compound & space group & system & lab value & functional & remark & result \\
\hline
SbBPAs & R3m & - & - & r²SCAN+rVV10 & - & lattice parameter along the a axis 3.173 Å; lattice parameter c 25.64 Å; ρ$_{calc}$ 5.312 g cm⁻³; ⟨d$_{NN}$⟩ 2.137 Å \\
trigonal CoNiCu & No. 156 & under an applied pressure of 4 GPa & - & DFT (PBEsol) & - & lattice parameter along the a axis 2.448 Å; lattice parameter c 6.061 Å; ρ$_{calc}$ 9.568 g cm⁻³; ⟨d$_{NN}$⟩ 2.421 Å; minimum first-shell coordination distance d$_{min}$ of Co 2.408 Å; longest Co–X distance (X = first-shell neighbor) 2.498 Å \\
orthorhombic LiLa$_2$O$_3$H & No. 71 & - & a = 3.572, b = 3.764, c = 12.979 Å (on the paper's own axes), density = 6.4 g/cm³ (orthorhombic, approximate value) & DFT (r2SCAN) & - & lattice parameter along the a axis 3.565 Å; b 3.769 Å; lattice parameter c 12.88 Å; ρ$_{calc}$ 6.402 g cm⁻³; ⟨d$_{NN}$⟩ 2.117 Å \\
K3AuSn4 & Pmmn & at 1 GPa & - & hybrid DFT (HSE06) & - & lattice parameter along the a axis 6.954 Å; b 12.30 Å; lattice parameter c 6.548 Å; ρ$_{calc}$ 4.677 g cm⁻³; ⟨d$_{NN}$⟩ 3.020 Å; minimum first-shell coordination distance d$_{min}$ of Sn 2.785 Å \\
monoclinic In$_3$Al$_3$Se$_2$Te$_4$ & No. 8 & (001) plane strained biaxially by -0.5% & - & HSE06+D3 & - & lattice parameter along the a axis 18.78 Å; b 4.033 Å; lattice parameter c 10.59 Å; ρ$_{calc}$ 4.712 g cm⁻³; ⟨d$_{NN}$⟩ 2.626 Å; minimum first-shell coordination distance d$_{min}$ of Al 2.493 Å \\
triclinic Rb$_4$SiO$_4$ & No. 2 & under uniaxial strain of -1% in the [100] direction & - & DFT (r2SCAN) & - & lattice parameter along the a axis 6.666 Å; b 6.831 Å; lattice parameter c 9.328 Å; ρ$_{calc}$ 4.000 g cm⁻³; ⟨d$_{NN}$⟩ 2.137 Å; minimum first-shell coordination distance d$_{min}$ of Rb 2.689 Å \\
trigonal Pt$_7$Ni$_2$ & No. 162 & spin-paired calculation & - & DFT (PBEsol) & - & lattice parameter along the a axis 4.714 Å; lattice parameter c 6.605 Å; ρ$_{calc}$ 19.37 g cm⁻³; ⟨d$_{NN}$⟩ 2.648 Å \\
tetragonal Pb$_5$Ge$_3$O$_8$ & No. 107 & - & - & DFT (r2SCAN) & - & lattice parameter along the a axis 7.620 Å; lattice parameter c 9.788 Å; ρ$_{calc}$ 8.074 g cm⁻³; ⟨d$_{NN}$⟩ 2.116 Å \\
triclinic NaC$_9$H$_7$O$_7$ & No. 2 & - & a = 7.053, b = 7.124, c = 10.566 Å (single crystal, 296 K, single-crystal X-ray diffraction, on the paper's own axes) & DFT (r2SCAN) & doubtful: two programs disagree under PBEsol & lattice parameter along the a axis 7.058 Å; b 7.080 Å; longest O–X distance (X = first-shell neighbor) 1.476 Å \\
rhombohedral Pd$_3$PtTe$_6$ & No. 160 & - & - & DFT (PBEsol) & - & lattice parameter along the a axis 4.021 Å; lattice parameter c 49.56 Å; ρ$_{calc}$ 9.189 g cm⁻³; ⟨d$_{NN}$⟩ 2.657 Å \\
WZnAl2 & I4/mmm & - & - & DFT (r2SCAN) & - & lattice parameter along the a axis 3.765 Å; lattice parameter c 8.233 Å; ρ$_{calc}$ 8.629 g cm⁻³; ⟨d$_{NN}$⟩ 2.662 Å; shortest interatomic distance involving W 2.662 Å \\
triclinic C$_{10}$H$_{14}$O$_4$Pt & No. 2 & - & a = 5.724, b = 7.075, c = 7.942 Å (single crystal, 200 K, single-crystal X-ray diffraction, on the paper's own axes) & r²SCAN+rVV10 & - & lattice parameter along the a axis 5.695 Å; b 6.781 Å; lattice parameter c 7.898 Å; ρ$_{calc}$ 2.503 g cm⁻³; ⟨d$_{NN}$⟩ 1.173 Å; minimum first-shell coordination distance d$_{min}$ of Pt 1.984 Å \\
sigma-Ta2Al & P42/mnm & +2.4% biaxial strain in the (001) plane & unstrained Ta2Al (Nb2Al type, P42/mnm): a = 9.828, c = 5.232 Å; unstrained Ta2Al (P42/mnm): density = 12.774 g/cm³ (X-ray) & DFT (r2SCAN) & - & lattice parameter along the a axis 10.14 Å; lattice parameter c 5.116 Å; ρ$_{calc}$ 12.27 g cm⁻³; ⟨d$_{NN}$⟩ 2.684 Å; minimum first-shell coordination distance d$_{min}$ of Ta 2.536 Å; longest Ta–X distance (X = first-shell neighbor) 3.359 Å \\
rhombohedral SrBiFeNbO$_6$ & No. 146 & - & - & DFT (r2SCAN) & - & lattice parameter along the a axis 5.771 Å; lattice parameter c 13.71 Å; ρ$_{calc}$ 6.818 g cm⁻³; ⟨d$_{NN}$⟩ 2.063 Å; minimum first-shell coordination distance d$_{min}$ of O 1.899 Å; longest O–X distance (X = first-shell neighbor) 2.197 Å \\
trigonal NiAg$_2$In$_3$ & No. 156 & - & - & DFT (r2SCAN) & - & lattice parameter along the a axis 3.194 Å; lattice parameter c 13.42 Å; ρ$_{calc}$ 8.672 g cm⁻³; ⟨d$_{NN}$⟩ 2.784 Å \\
trigonal W$_2$Si & No. 162 & (0001) plane strained biaxially by -2% & - & DFT (r2SCAN) & - & lattice parameter along the a axis 5.723 Å; lattice parameter c 5.560 Å; ρ$_{calc}$ 12.50 g cm⁻³; ⟨d$_{NN}$⟩ 2.439 Å; minimum first-shell coordination distance d$_{min}$ of W 2.420 Å; longest W–X distance (X = first-shell neighbor) 2.490 Å \\